Simulation summary

| compound | symmetry | method | volume [Å³/atom] | observed |
|---|---|---|---|---|
| VPt | #123 | r2SCAN meta-GGA | 14.0 | volume 14.08 Å³/atom (diffraction) |